First-principles data

| compound | space group | system | theory | remark | result | lab value |
|---|---|---|---|---|---|---|
| triclinic Nb₂CuO₆ | P1̄ | (100) surface, 7.3 Å film | r2SCAN+D3(BJ) | not the ground state | maximum spin magnetic moment on a single atom 0.683 μB | - |
| Y2LuAlO6 | R-3 | neutral Y vacancy, 30-atom cell | r²SCAN | - | maximum spin magnetic moment on a single atom 0.549 μB | - |
| H4CuBO4Cl | P4/n | - | GGA-PBEsol | - | maximum spin magnetic moment on a single atom 0.672 μB | - |
| rhombohedral RbCl | R3m | point defect S_Cl (site 2 of 2), 7.14% S | rMGGAC | doubtful: differences from other cells or methods may come from unequal k-meshes, smearings or other settings | maximum spin magnetic moment on a single atom 0.524 μB | - |
| monoclinic MnGeCl₄ | C2/m | - | PBEsol+SOC | - | maximum spin magnetic moment on a single atom 4.424 μB; maximum absolute site-resolved orbital moment m_orb 0.003 μB | - |
| RbMgCrBr6 | - | (11-20) film, about 10 Å thick | TM | - | maximum spin magnetic moment on a single atom 2.897 μB | - |
| triclinic RbSbS₂ | P1̄ | point defect As_S (site 4 of 4), 1 in 16 | LDA | doubtful: the result may have an error that comes from the set-up or the analysis | maximum spin magnetic moment on a single atom 0.257 μB | - |
| CsNiC2N2Br | I4/mmm | - | GGA-PBEsol | - | maximum spin magnetic moment on a single atom 1.442 μB | - |
| Li2MnTeO6 | C2 | (100) surface, 7.1 Å film | GGA-PBEsol | - | maximum spin magnetic moment on a single atom 2.438 μB | - |
| monoclinic BaIrO3 | C2/m | - | HSE | - | maximum spin magnetic moment on a single atom 0.661 μB | - |
| HgFeC4N4S4 | I-4 | - | HSE | - | maximum spin magnetic moment on a single atom 3.560 μB | - |
| Tl2MnCl2Br4 | I4/mmm | (101) surface, 22.8 Å film | HSE | - | maximum spin magnetic moment on a single atom 3.389 μB | - |
| tetragonal TiZr₂GeO₈ | I4̄ | point defect Zrᵢ (q = 0), 24-atom cell | AM05 | doubtful: a missing or small moment may come from starting with too little spin, or none | maximum spin magnetic moment on a single atom 0.000 μB | - |
| cubic TiNaCs₂Cl₆ | Fm3̄m | - | HSE | - | maximum spin magnetic moment on a single atom 0.899 μB | - |
| monoclinic TiCl₃ | C2/c | - | r2SCAN+D3(BJ) | - | maximum spin magnetic moment on a single atom 0.826 μB | - |
| trigonal PtMnBaO₆ | P312 | (112̄0) surface, 7.7 Å film | TASK | - | maximum spin magnetic moment on a single atom 3.037 μB | - |
| tetragonal Pd₂Co₃Fe₅ | P4/mmm | (101) surface, 5.4 Å film | r²SCAN | doubtful: the result may have an error that comes from the set-up or the analysis | maximum spin magnetic moment on a single atom 3.329 μB | - |
| monoclinic VTiO₄ | P2₁/m | (010) surface, 9.2 Å film | LDA+U | - | maximum spin magnetic moment on a single atom 1.005 μB | - |
| tetragonal NiRb₂Br₅ | I4mm | (100) surface, 11.1 Å film | GGA-PBEsol | - | maximum spin magnetic moment on a single atom 0.663 μB | - |
| tetragonal Al₃NiMn₂ | P4/mmm | (110) surface, 3.9 Å film | HSE | - | maximum spin magnetic moment on a single atom 4.230 μB | - |
| trigonal OsRuSrO₆ | P312 | (112̄0) surface, 10.5 Å film | r²SCAN | - | maximum spin magnetic moment on a single atom 0.900 μB | - |
| Fe3Se4 | R-3 | - | GGA-PBEsol | - | maximum spin magnetic moment on a single atom 1.441 μB | Fe3Se4 (monoclinic Cr3S4 type, C2/m): ordered moment 2.89 μB (powder, for Fe, 4.2 K, neutron diffraction) |
| beta-TaLi₃O₄ | C2/c | point defect Ru_Ta, 1 in 4 | GGA-PBEsol | doubtful: differences from other cells or methods may come from unequal k-meshes, smearings or other settings | maximum spin magnetic moment on a single atom 1.564 μB | - |
| rhombohedral CrCl₃ | R3̄ | nanosheet, 1 layer | LDA | - | maximum spin magnetic moment on a single atom 2.693 μB; spin-orbit-induced magnetic anisotropy energy (positive for an easy axis) 0.007 meV atom⁻¹; magnetocrystalline anisotropy energy per unit film area (positive for an easy axis) 0.029 mJ/m²; M_orb for the most magnetic atomic species -0.028 μB | - |
| triclinic Nb₂Cu₃O₈ | P1̄ | point defect Au_Cu (site 1 of 2), 1 in 6 | r²SCAN | not the ground state | maximum spin magnetic moment on a single atom 0.662 μB | - |
| rhombohedral RuSrBa₂O₆ | R3̄ | - | HISS | not the ground state | maximum spin magnetic moment on a single atom 1.297 μB | - |
| perovskite CrInO₃ | - | (001) surface, 7.7 Å film | r2SCAN+rVV10 | not the ground state | maximum spin magnetic moment on a single atom 2.526 μB | - |
| orthorhombic AlMnSi | Pnma | (010) surface, 4.5 Å film | HSE | - | maximum spin magnetic moment on a single atom 3.655 μB | - |
| Ac₂SiBr₂ | - | point defect V_Br (q = 0) in a sheet, 35-atom cell | HSE | - | maximum spin magnetic moment on a single atom 0.040 μB | - |
| monoclinic VTiZr₂Te₈ | C2/m | - | HSE06+D3(BJ) | - | maximum spin magnetic moment on a single atom 1.917 μB | - |
| orthorhombic CoUO₄ | Imma | - | PBEsol+SOC | - | maximum spin magnetic moment on a single atom 2.426 μB; maximum absolute site-resolved orbital moment m_orb 0.171 μB | - |
| trigonal RuFeSrO₆ | P312 | - | PBEsol+U+SOC | - | maximum spin magnetic moment on a single atom 3.301 μB; maximum absolute site-resolved orbital moment m_orb 0.026 μB | - |